Computed values

potassium silver carbide KAgC2 [P4/mmm] | DFT (LDA) (remark: without LO-TO splitting) | highest zone-center phonon frequency 2011 cm⁻¹ [experimental value: highest zone-centre phonon 1963 cm⁻¹ (Raman)]
LuNaSSe [R-3m] | PET-OMAD-S (machine-learned potential) | elastic constant C11 65.59 GPa | elastic constant C12 58.31 GPa | elastic constant C13 32.60 GPa | elastic constant C33 58.14 GPa | elastic constant C44 23.55 GPa
Au2HPS4 [P1] | PET-MAD-S 1.6 (machine-learned potential) (remark: without LO-TO splitting) | highest zone-center phonon frequency 2599 cm⁻¹
FeBe3 [P4/mmm], -0.8% uniaxial strain along [110] | DFT-PBEsol (remark: not the ground state) | net magnetic moment 0.0 μB per atom
Ag3PO4 [P-3m1], -0.5% uniaxial strain along [11-20] | r2SCAN+D4 | volume 14 Å³ per atom [experimental value: unstrained Ag3PO4 (P-43n): volume 13.68 Å³/atom (diffraction)]
yttrium lutetium niobium oxide YLuNb2O8 [I-4] | WC | volume 12 Å³ per atom
lanthanum iron molybdenum carbide La2FeMo3C4 [C222] | DFT (LDA) (remark: doubtful: it includes the strain energy of another functional's geometry) | formation energy 0.1 eV per atom
Hf-Mo-Ru compound Hf2MoRu [P4/mmm] | hybrid DFT (HSE06) | computed band gap 0.0 eV
CaMg2P2O8 [R-3] | DFT (r2SCAN) | formation energy -2.9 eV per atom
YAuSTe [R-3m] | r2SCAN+D3(BJ) | volume 25 Å³ per atom
tantalum nickel arsenide TaNiAs [P-62m] | DFT-PBEsol | density of states within about 0.2 eV of the Fermi level 0.538 states/eV per atom | shear modulus (Hill average) 71.23 GPa | Young's modulus (Hill average) 192.3 GPa | elastic constant C11 313.2 GPa | elastic constant C12 141.3 GPa | elastic constant C13 189.7 GPa
Mg2Cd4S3Se3 [P3m1] | r2SCAN0 | computed smallest direct gap 2.985 eV
strontium calcium cadmium selenide SrCa4CdSe6 [C2/m], -3.6% biaxial strain in the (010) plane | DFT-PBEsol | static dielectric constant 17
copper aluminum sulfide CuAlS2 [P6_3/mmc], +2.4% uniaxial strain along [11-20] | DFT-PBEsol (remark: without LO-TO splitting) | highest zone-center phonon frequency 491 cm⁻¹ [experimental value: unstrained CuAlS2 (I-42d): highest zone-centre phonon 446 cm⁻¹ (single crystal, 300 K, Raman scattering)]
ordered AlSb0.75As0.25 [R-3m] | hybrid DFT (HSE06) | computed band gap 0.0 eV
B2Al4P5As [P3m1] | DFT (r2SCAN) (remark: doubtful) | mean electron effective mass 0.21 electron masses
NiAu3 [P4/mmm] | DFT (r2SCAN) | formation energy 0.1 eV per atom
Zr3S2Se4 [P-3m1], -2% biaxial strain in the (0001) plane | rVV10+SOC | volume 24 Å³ per atom
D03 Mg3Y [Fm-3m] | HISS | density of states within about 0.2 eV of the Fermi level 0.394 states/eV per atom | mean Fermi velocity 7.592 10⁵ m/s
Ga2SbB2P5 [Cm] | DFT-PBEsol (remark: doubtful: the gap is so narrow that the bands may be crossed or inverted) | computed band gap 0.0 eV
lanthanum copper oxide La4Cu2O [I4/mmm] | DFT-PBEsol | density of states within about 0.2 eV of the Fermi level 0.811 states/eV per atom | shear modulus (Hill average) 22.45 GPa | Young's modulus (Hill average) 60.57 GPa | elastic constant C11 109.8 GPa | elastic constant C12 34.85 GPa | elastic constant C13 52.32 GPa
Ni-Pt-Al compound NiPt4Al5 [P4/mmm] | LDA (VWN) | density of states within about 0.2 eV of the Fermi level 0.355 states/eV per atom
Zr4Si4SeS3 [I4mm] | DFT (r2SCAN) | bulk modulus 118 GPa
Ti-Pt-Pd-Ga compound Ti2PtPdGa2 [P-6m2] | DFT (r2SCAN) | lattice constant a 4.382 Å | lattice constant c 5.472 Å | density 9.796 g/cm³ | mean distance to the nearest neighbour 2.595 Å